When wolframite InTaO4 (space group P2/c) (-1% biaxial strain in the (001) plane) is calculated with PBEsol (remark: doubtful), the harmonic mean of the directional hole effective masses is 1.983 mₑ.

When CH<sub>8</sub>N<sub>4</sub>O<sub>4</sub>Te (space group #2) is calculated with r2SCAN+D3(BJ), the harmonic mean of the directional hole effective masses is 2.614 mₑ.

We ran HSE06 on GdAgOS (space group #129) (in the unit cell of GdAgOSe) and found that its harmonic mean of the directional hole effective masses is 0.653 mₑ and its largest local magnetic moment (spin contribution) is 6.942 Bohr magnetons.

We ran r2SCAN on sodium lithium molybdenum fluoride (NaLi<sub>2</sub>MoF<sub>6</sub>) (space group #148) (remark: doubtful) and found that its harmonic mean of the directional hole effective masses is 8.813 mₑ.

We ran LDA on Li2Lu2Pd2PbSi (space group R3m) and found that its harmonic mean of the directional hole effective masses is 0.222 mₑ.

We ran PBEsol on magnesium chromium oxide (Mg<sub>3</sub>CrO<sub>6</sub>) (space group #146) and found that its harmonic mean of the directional hole effective masses is 1.434 mₑ, its Voigt–Reuss–Hill shear modulus is 54.72 GPa, its aggregate Young's modulus Y (VRH) is 143.4 GPa, its elastic stiffness constant C<sub>11</sub> is 239.2 GPa and its elastic stiffness constant C<sub>12</sub> is 92.41 GPa.

When Ge2ZnO2Cl2 (space group C2/m) is calculated with r2SCAN+rVV10, the harmonic mean of the directional hole effective masses is 1.688 mₑ.

We ran TASK on Ga2SeTe2 (space group Imm2) (+1.5% uniaxial strain along [100]) (remark: doubtful) and found that its harmonic mean of the directional hole effective masses is 0.559 mₑ.

We ran GLLB-SC on ordered Sn<sub>0.25</sub>Ge<sub>0.75</sub>O<sub>2</sub> (space group #12) and found that its harmonic mean of the directional hole effective masses is 1.456 mₑ.

We ran PBEsol on Sn<sub>2</sub>BiScSe<sub>2</sub>S<sub>3</sub> (space group #8) (biaxial ε<sub>∥</sub> = +3.6%, (001) plane) and found that its harmonic mean of the directional hole effective masses is 0.274 mₑ, its elastic strain energy is 20.52 meV per atom and its avg. in-plane stress (+ = tension) is 3.377 GPa.

When lanthanum niobium oxide (LaNbO<sub>4</sub>) (space group #88) is calculated with r2SCAN (remark: doubtful), the harmonic mean of the directional hole effective masses is 2.287 mₑ.

We ran r2SCAN on niobium molybdenum oxide (Nb<sub>2</sub>MoO<sub>8</sub>) (space group #35) (under 5 GPa pressure) and found that its harmonic mean of the directional hole effective masses is 2.232 mₑ.

When aluminum titanium oxide (Al<sub>2</sub>Ti<sub>2</sub>O<sub>7</sub>) (space group #15) (under 12 GPa pressure) is calculated with TM, the harmonic mean of the directional hole effective masses is 2.249 mₑ.

When CO<sub>2</sub> (space group #166) is calculated with OFR2, the harmonic mean of the directional hole effective masses is 3.414 mₑ.

When Bi<sub>2</sub>O<sub>2</sub>Se (space group #139) (uniaxial [100] strain of -2.4%) is calculated with PBEsol, the harmonic mean of the directional hole effective masses is 0.448 mₑ, the elastic strain energy is 4.195 meV per atom and the uniaxial stress (tension positive) is -2.955 GPa. Experimentally, unstrained Bi2O2Se (I4/mmm) has a hole mass of 2.41 m_e (single crystal, longitudinal, ARPES).

When Na2PtF6 (space group P-3m1) is calculated with PBEsol, the harmonic mean of the directional hole effective masses is 3.299 mₑ.

When GeSi<sub>5</sub> (space group #164) (uniaxial [0001] strain of -2%) is calculated with PBEsol (remark: doubtful: the gap is so narrow that the bands may be inverted), the harmonic mean of the directional hole effective masses is 0.204 mₑ.

When LaHfPO<sub>6</sub> (space group #149) (in the unit cell of LaHfSbO<sub>6</sub>) is calculated with r2SCAN, the harmonic mean of the directional hole effective masses is 3.696 mₑ, the Voigt–Reuss–Hill shear modulus is 43.63 GPa, the aggregate Young's modulus Y (VRH) is 111.9 GPa, the elastic stiffness constant C<sub>11</sub> is 198.6 GPa and the elastic stiffness constant C<sub>12</sub> is 93.15 GPa.

When rubidium mercury selenide (Rb<sub>2</sub>HgSe<sub>2</sub>) (space group #12) (in the unit cell of Cs<sub>2</sub>HgSe<sub>2</sub>) is calculated with optPBE-vdW (remark: doubtful: a control may not isolate what it is meant to, or may not be quite as described), the harmonic mean of the directional hole effective masses is 1.215 mₑ.

We ran r2SCAN+rVV10 on Cu3 K2 P2 Rb1 (space group R-3m, #166) (+2.25% [11-20] uniaxial strain) and found that its harmonic mean of the directional hole effective masses is 0.741 mₑ, its elastic strain energy is 1.191 meV per atom and its uniaxial stress (tension positive) is 0.726 GPa.

We ran PBEsol on CaMgPH (space group #166) and found that its harmonic mean of the directional hole effective masses is 0.357 mₑ.

We ran WC on ordered MgSe<sub>0.125</sub>Te<sub>0.875</sub> (space group #42) and found that its harmonic mean of the directional hole effective masses is 0.734 mₑ.

When Ba<sub>3</sub>SiO (space group #74) is calculated with r2SCAN (remark: doubtful: the gap is so narrow that the bands may be inverted), the harmonic mean of the directional hole effective masses is 0.207 mₑ.

When Al2 Ga1 In1 N4 (space group C2/m, #12) is calculated with r2SCAN, the harmonic mean of the directional hole effective masses is 0.861 mₑ.